Formula & Symmetry & System & Theory & Remark & Result & expt. \\
\hline
L21 TaCo2Ga & - & - & hybrid DFT (HSE06) & - & volume 13.1 Å³ per atom & volume = 12.99 Å³/atom (diffraction) \\
tetragonal CaAgCuSi2 & I-4m2 & - & DFT (LDA) & without LO-TO splitting & highest zone-center phonon 450 cm⁻¹ & - \\
tetragonal CsRbNa2S2 & P4mm & - & WC & - & bulk modulus 24 GPa & - \\
rhombohedral Mo3Si4C7 & R3m & - & DFT (r2SCAN) & - & volume 11.4 Å³ per atom & - \\
Cs2K2Mg4SbP3 & I4mm & on the lattice of Cs2K2Mg4SbAs3 & PET-OMat-S (machine-learned potential) & - & lowest optical phonon at the zone centre (negative if imaginary) 32.22 cm⁻¹ & - \\
cubic InAl3Sb4 & P-43m & at p = 2 GPa & DFT (r2SCAN) & without LO-TO splitting & highest zone-center phonon 338 cm⁻¹ & - \\
monoclinic CdY4Se7 & Cm & - & DFT (PBEsol) & - & formation energy -1.65 eV per atom & - \\
monoclinic KNa3N4Cl2 & Cm & - & PET-MAD-S 1.6 (machine-learned potential) & - & volume 18.4 Å³ per atom & - \\
tetragonal HfNi4 & I4/m & fixed TaNi4 cell & hybrid DFT (HSE06) & without LO-TO splitting & highest zone-center phonon 261 cm⁻¹ & - \\
tetragonal MgY2 & P4/mmm & - & revTPSS & - & density of states within about 0.2 eV of the Fermi level 1.378 states/eV per atom & - \\
rhombohedral CaYSeS & R3m & - & r2SCAN+rVV10 & - & theoretical band gap 0.00 eV & - \\
cubic V6PtAl & Pm-3 & - & hybrid DFT (HSE06) & - & lowest optical phonon at the zone centre (negative if imaginary) 150.0 cm⁻¹ & - \\
rhombohedral Mg2NiZn3 & R-3m & - & hybrid DFT (HSE06) & - & volume 15.4 Å³ per atom & - \\
cubic TiTaNbIr & F-43m & biaxially strained by -1.5% in the (001) plane & PET-MAD-S 1.6 (machine-learned potential) & - & lowest optical phonon at the zone centre (negative if imaginary) 129.4 cm⁻¹ & - \\
triclinic RbCdSbBr3Cl3 & P1 & - & DFT (r2SCAN) & - & density 3.477 g/cm³; mean distance to the nearest neighbour 2.762 Å; lattice constant a 7.029 Å; lattice constant b 7.063 Å; lattice constant c 7.364 Å; mean distance from Cl to its 2 nearest neighbours 2.663 Å & - \\
orthorhombic ZnGa2O4 & Imma & - & HISS & doubtful & hole mass (harmonic mean over directions) 1.664 m_e & - \\
cubic TaAgCo4 & F-43m & fixed TaRhCo4 cell & DFT (r2SCAN) & doubtful & lowest optical phonon at the zone centre (negative if imaginary) -135.5 cm⁻¹ & - \\
tetragonal In2NiCu & P4/mmm & - & rMS-RPBEl & - & density of states within about 0.2 eV of the Fermi level 0.265 states/eV per atom; mean Fermi velocity 9.658 10⁵ m/s & - \\
hexagonal LaScIn4 & P6/mmm & - & DFT (r2SCAN) & doubtful & density of states within about 0.2 eV of the Fermi level 0.420 states/eV per atom; Drude plasma energy (along c) 2.772 eV & - \\
monoclinic Ti2TaVC4 & P2/m & - & WC & - & theoretical band gap 0.00 eV & - \\
triclinic In2LuAlSe5S & P1 & - & DFT (PBEsol) & - & formation energy -0.89 eV per atom & - \\
rhombohedral Mg2In2O5 & R3m & - & hybrid DFT (HSE06) & - & theoretical smallest direct gap 3.142 eV & - \\
tetragonal Pb3Sn2SeTe4 & I4mm & - & PBE0-1/3+SOC & - & theoretical band gap 0.85 eV & - \\
orthorhombic CN2OS2 & P2_12_12_1 & - & rVV10 & - & theoretical band gap 2.10 eV & - \\
tetragonal LiSrSb & P4/nmm & - & SOGGA & doubtful & hole mass (harmonic mean over directions) 0.252 m_e & - \\
cubic Ba2RhTaO6 & Fm-3m & - & MS2 & - & theoretical smallest direct gap 1.802 eV & - \\
tetragonal Zr2PtNiGe2 & P-4m2 & - & DFT (r2SCAN) & - & volume 18.2 Å³ per atom & - \\
tetragonal NiAuSn4 & P4/mmm & - & hybrid DFT (HSE06) & - & density of states within about 0.4 eV of the Fermi level 0.381 states/eV per atom; highest zone-centre vibration of the computed cell 162.3 cm⁻¹ & - \\
trigonal W2VSi2C5 & P3m1 & - & DFT (r2SCAN) & - & volume 11.5 Å³ per atom & - \\
cubic MgYCuZn & F-43m & - & DFT (PBEsol) & - & density of states within about 0.2 eV of the Fermi level 0.534 states/eV per atom; mean Fermi velocity 5.220 10⁵ m/s; shear modulus (Hill average) 35.17 GPa; Young's modulus (Hill average) 90.82 GPa; elastic constant C11 107.0 GPa; elastic constant C12 55.20 GPa & - \\
orthorhombic LuSbO4 & Cmmm & - & hybrid DFT (HSE06) & - & electron effective mass 0.30 electron masses & - \\
hexagonal ZrO & P-62m & - & DFT (r2SCAN) & - & lowest optical phonon at the zone centre (negative if imaginary) 190.0 cm⁻¹ & - \\